CuAu-type In0.5Ga0.5As | PET-OMAD-S (machine-learned potential) | enthalpy of formation -0.24 eV/atom
MoCrS6 (space group Fm-3m) | LDA | net magnetization 0.11 μB/atom
silicon carbide (space group No. 194), at 4 GPa | r2SCAN+rVV10 (remark: without LO-TO splitting) | highest-frequency Γ mode without LO–TO splitting 1049 cm^-1; vs measured: SiC (3-layer polytype, F-43m) at ambient pressure: highest zone-centre phonon = 795 cm⁻¹ (Raman)
Zr2VWSe8, sheet, +2.4% biaxial strain in its plane | GGA-PBE (remark: not the ground state; doubtful) | net magnetization 0.16 μB/atom
Co1 Ni1 Ru1 Si6 (space group No. 156) | PET-OMat-S (machine-learned potential) | lowest Γ-point phonon frequency excluding acoustic modes (imaginary reported as negative) 81.43 cm^-1
Al1 In1 O3 (space group No. 161) | GGA-PBE | incompressibility 168 GPa
A-lanthana, +0.8% biaxial strain in the (0001) plane | r²SCAN | cell volume per atom 16.5 Å^3/atom; vs measured: unstrained La2O3 (Ia-3): volume = 18.62 Å³/atom (diffraction)
Mo1 W2 (space group No. 69), +3% uniaxial strain along [100] | GGA-PBEsol | mean density of states in a window of roughly ±0.2 eV centred on E_F 0.539 states/eV per atom
h-boron nitride | LDA | Voigt–Reuss–Hill shear modulus 97.55 GPa | polycrystalline Young's modulus (Hill) 239.7 GPa | ΔE (vs. P-6m2 phase) 2.14 meV/atom; vs measured: Young's modulus = 33.8 GPa (hexagonal, ceramic, 298 K, hot-pressed, perpendicular to pressing direction); BN (cubic, F-43m): shear modulus = 405 GPa (polycrystal, 298 K, binderless sintered, grain size 2-12 um)
ScGaP2O8 (space group P-4), -1% biaxial strain in the (001) plane | GGA-PBE (remark: doubtful) | m_h* (harmonic average over directions) 6.155 m₀
ordered Mg0.5Cd0.5Te (space group No. 115), -0.8% uniaxial strain along [001] | PET-OMat-S (machine-learned potential) | lowest Γ-point phonon frequency excluding acoustic modes (imaginary reported as negative) 44.23 cm^-1
MnP-type platinum silicide | GGA-PBE (remark: doubtful: it includes the strain energy of another functional's geometry) | enthalpy of formation -0.66 eV/atom; vs measured: formation enthalpy = -120 kJ/mol (298.15 K)
Nb1 Se1 Te1 (space group No. 187), P-6m2 order with 5% unlike pairs | PET-OMat-S (machine-learned potential) (remark: doubtful: it includes the strain energy of another functional's geometry) | enthalpy of formation -0.61 eV/atom
Si7Ge (space group P-43m), -2.4% biaxial strain in the (001) plane | GGA-PBEsol | strain energy E_s 12.57 meV/atom | mean in-plane stress (negative in compression) -4.229 GPa
Cu1 Zr1 (space group No. 221) | GGA-PBE | mean density of states in a window of roughly ±0.2 eV centred on E_F 1.366 states/eV per atom | avg. Fermi velocity v_F 3.019 10⁵ m/s
ordered In0.5Al0.5N (space group No. 156) | GW (G0W0@PBEsol) | theoretical direct band gap 1.933 eV; vs measured: In0.5Al0.5N (alloy, wurtzite, P63mc): optical gap = 2.56 eV (film, sputtered on sapphire, degenerate n-type 10^20-10^21 cm-3, Burstein-Moss shifted)